MgCdO2 (I-42d)
functional: HSE06
lattice constant a: 4.845 angstrom
cell length c: 9.442 angstrom
mass density: 5.056 g cm⁻³
nearest-neighbor distance averaged over all atoms: 2.030 angstrom
mean nearest-neighbour (NN) distance of cadmium for a coordination number of 4: 2.198 angstrom

Ta3Ni (Pm-3n)
functional: r²SCAN
lattice constant a: 5.065 angstrom
mass density: 15.38 g cm⁻³
nearest-neighbor distance averaged over all atoms: 2.607 angstrom

Ti2PtS4Se2 (P3m1)
functional: r²SCAN+D3(BJ)
lattice constant a: 3.503 angstrom
cell length c: 17.05 angstrom
mass density: 5.286 g cm⁻³
nearest-neighbor distance averaged over all atoms: 2.439 angstrom

tetragonal GeSi3C4 (P-4m2), under uniaxial strain of -1.5% in the [001] direction
functional: r²SCAN
lattice constant a: 3.130 angstrom
cell length c: 8.680 angstrom
mass density: 4.001 g cm⁻³
nearest-neighbor distance averaged over all atoms: 1.895 angstrom
minimum first-shell coordination distance d_min of Ge: 1.952 angstrom
distance from germanium to the furthest atom in its first coordination sphere: 1.952 angstrom

triclinic In2AlGaSe4 (P1)
functional: GGA-PBEsol
lattice constant a: 6.165 angstrom
unit-cell edge length b: 6.279 angstrom
cell length c: 6.842 angstrom
mass density: 5.172 g cm⁻³
nearest-neighbor distance averaged over all atoms: 2.566 angstrom
minimum first-shell coordination distance d_min of Ga: 2.423 angstrom

trigonal barium disilicide (P-3m1), (0001) biaxial strain, ε = +0.75%
functional: r²SCAN
lattice constant a: 4.087 angstrom
cell length c: 5.349 angstrom
mass density: 4.153 g cm⁻³
nearest-neighbor distance averaged over all atoms: 2.743 angstrom
minimum first-shell coordination distance d_min of Ba: 3.320 angstrom
distance from barium to the furthest atom in its first coordination sphere: 3.320 angstrom
measured: BaSi2 (high-pressure form, EuGe2 type, P-3m1): a = 4.047, c = 5.33 Å (X-ray diffraction), density = 4.26 g/cm³

cubic AlB3N4 (P-43m), external pressure of 16 GPa
functional: r²SCAN
lattice constant a: 3.766 angstrom
mass density: 3.589 g cm⁻³
nearest-neighbor distance averaged over all atoms: 1.614 angstrom
minimum first-shell coordination distance d_min of B: 1.595 angstrom
distance from boron to the furthest atom in its first coordination sphere: 1.595 angstrom
(V − V0)/V0: -4.447 %

Ga7P3As3Sb (R3m)
functional: r²SCAN
lattice constant a: 3.988 angstrom
cell length c: 68.49 angstrom
mass density: 4.898 g cm⁻³
nearest-neighbor distance averaged over all atoms: 2.411 angstrom

orthorhombic LiO2Cl (Cmcm), external pressure of 3 GPa
functional: HSE06+D3
lattice constant a: 5.122 angstrom
unit-cell edge length b: 6.616 angstrom
cell length c: 5.870 angstrom
mass density: 2.484 g cm⁻³
nearest-neighbor distance averaged over all atoms: 1.647 angstrom
minimum first-shell coordination distance d_min of O: 1.540 angstrom

epsilon-molybdenum trioxide
functional: r²SCAN+rVV10
lattice constant a: 3.906 angstrom
unit-cell edge length b: 3.677 angstrom
cell length c: 7.074 angstrom
mass density: 4.840 g cm⁻³
nearest-neighbor distance averaged over all atoms: 1.755 angstrom
lattice parameter β (conventional cell): 103.6 degrees
measured: a = 3.954, b = 3.687, c = 7.095 Å (on the paper's own axes); MoO3 (Pnma): density = 4.696 g/cm³ (299 K)

orthorhombic In4PAsSb2 (Pmm2)
functional: r²SCAN
lattice constant a: 4.448 angstrom
unit-cell edge length b: 4.448 angstrom
cell length c: 12.52 angstrom
mass density: 5.422 g cm⁻³
nearest-neighbor distance averaged over all atoms: 2.698 angstrom
minimum first-shell coordination distance d_min of In: 2.615 angstrom

rhombohedral BiSb3STe5 (R3m)
functional: r²SCAN+rVV10
lattice constant a: 4.250 angstrom
cell length c: 60.63 angstrom
mass density: 6.535 g cm⁻³
nearest-neighbor distance averaged over all atoms: 2.985 angstrom

trigonal Ta2WSiC4 (P3m1), (0001) biaxial strain, ε = -1.6%
functional: r²SCAN
lattice constant a: 3.199 angstrom
cell length c: 11.37 angstrom
mass density: 10.25 g cm⁻³
nearest-neighbor distance averaged over all atoms: 1.970 angstrom
minimum first-shell coordination distance d_min of C: 1.901 angstrom
distance from carbon to the furthest atom in its first coordination sphere: 2.164 angstrom

TiP2O6F2 (P-3m1), +0.75% biaxial strain in the (0001) plane
functional: HSE06+D3
lattice constant a: 5.256 angstrom
mass density: 2.836 g cm⁻³
nearest-neighbor distance averaged over all atoms: 1.549 angstrom
minimum first-shell coordination distance d_min of P: 1.503 angstrom
distance from phosphorus to the furthest atom in its first coordination sphere: 1.542 angstrom
strain perpendicular to the (0001) plane: -0.823 %

monoclinic Si (silicon) (C2/m), under uniaxial strain of -1% in the [100] direction
functional: r²SCAN
lattice constant a: 13.69 angstrom
unit-cell edge length b: 3.851 angstrom
cell length c: 6.349 angstrom
mass density: 2.244 g cm⁻³
nearest-neighbor distance averaged over all atoms: 2.336 angstrom
minimum first-shell coordination distance d_min of Si: 2.317 angstrom
measured: unstrained Si (cubic, Fd-3m): density = 2.33 g/cm³ (298 K)

tetragonal ScIn2AlN4 (I-4)
functional: r²SCAN
lattice constant a: 4.802 angstrom
cell length c: 9.621 angstrom
mass density: 5.352 g cm⁻³
nearest-neighbor distance averaged over all atoms: 1.995 angstrom